* SrFe2S4 (I4/m): GW (G0W0 from r2SCAN) calculated bandgap energy 2.6 eV
* MgZnSe2 (P-4m2): PBEsol+U calculated bandgap energy 1.8 eV
* Cd2Cu2Ba2S5 (C2/m), ε = +2% along [001], all other strain components zero: DD-RSH-CAM+SOC calculated bandgap energy 2.7 eV [measured: unstrained Cd2Cu2Ba2S5 (C2/m): band gap 2.21 eV (UV-vis diffuse reflectance)]
* KRbS5 (Cm), at 1.5 GPa: HISS calculated bandgap energy 2.9 eV
* MnSr2O2Cl2 (I4/mmm), uniaxial strain ε = -1.6% along [001]: DFT-PBEsol calculated bandgap energy 0.0 eV
* MgGeN2 (I-42d): DFT-PBEsol calculated bandgap energy 2.6 eV [measured: MgGeN2 (Pna21): band gap 4.28 eV (film, optical transmittance)]
* GaIn2Sc3N6 (P3m1), shear strain of +2.25% between the [1-100] and [0001] directions: LC-ωPBE calculated bandgap energy 7.3 eV
* ZnAu (P-6m2): rev-vdW-DF2 calculated bandgap energy 0.0 eV [measured: ZnAu (CsCl type, Pm-3m): band gap 0 eV (a metal, no gap)]